First-principles data

Q: What does r2SCAN meta-GGA give for the Cu-Zn-Ga compound Cu2Zn2Ga (P3m1)?
A: The cell volume per atom is 14.2 Å³/atom.

Task: estimate the r²SCAN+rVV10 result for the (10-10) surface plane of PoTe (P3221).
Answer: surface energy γ 0.27 J/m^2

Task: estimate the r²SCAN with independent particles and HSE06's gap, at 589 nm result for sodium niobate (R-3) (gap: HSE06, wavelength: 589, thickness: 500).
Answer: index of refraction at λ = 589 nm (if hν is below the direct bandgap) 2.00 and birefringence Δn at 589 nm for a photon energy below the direct gap 0.184

Q: What does r2SCAN meta-GGA give for barium magnesium platinum oxide (BaMgPt2O6) (C2221)?
A: The cell volume per atom is 15.0 Å³/atom.

Task: estimate the r2SCAN meta-GGA result for the Co-Be-Al compound Co4Be17Al3 (I-42m).
Answer: magnetic moment 0.00 μB per atom

Q: What does r²SCAN+rVV10 give for NaBaBi (P-62m)?
A: The bulk modulus K is 27 GPa.

Task: estimate the r2SCAN meta-GGA result for the Hf-Mo-Re compound Hf2MoRe (Fm-3m).
Answer: cell volume per atom 17.7 Å³/atom

Task: estimate the anisotropic Eliashberg theory in r²SCAN result for YSc2ZrTiN5 (R3m) (spin-orbit: if heavy).
Answer: anisotropic Eliashberg Tc with the r2SCAN functional (incl. SOC correction, if any) 2.6 K

Q: What does r2SCAN meta-GGA give for yttrium nitride (P63/mmc)?
A: The calculated Eg (direct) is 0.66 eV.
Experimentally, YN (Fm-3m) has a smallest direct gap of 1.45 eV (powder, optical absorption edge).

Task: estimate the strained cells' levels (r²SCAN, without spin-orbit coupling) result for silver copper scandium selenide (AgCu2Sc3Se6) (P31m) (temperature: 900, bands: hse06, carriers: electrons, doping: 19).
Answer: deformation potential Ξ of the conduction band 1.3 eV

Task: estimate the r2SCAN meta-GGA result for AlGe2Si2As (P3m1).
Answer: shear modulus 56 GPa and E 135 GPa

Task: estimate the HSE06 hybrid DFT result for K2I4O11 (C2/c).
Answer: calculated band gap 5.17 eV